At the PBEsol level, gamma-TiCu in P4/nmm ((110) biaxial strain, ε = +1.5%) shows a calculated energy gap of 0.00 eV.

According to PBEsol, HfGeSi2O8 in Pmmm has a conduction-band effective mass of 0.43 m_0.

At the PBEsol level, Hf2TiVO8 in Cm shows a shortest bond length from V to its first coordination sphere of 1.665 angstrom and a maximum distance from V to its first-shell neighbors of 1.665 angstrom.

At the PBEsol level, rock-salt ZrN in Fm-3m (-1.5% biaxial strain in the (001) plane) shows a cell volume per atom of 11.5 Å³/atom. Experimentally, unstrained ZrN (Fm-3m) has a volume of 11.99 Å³/atom (diffraction).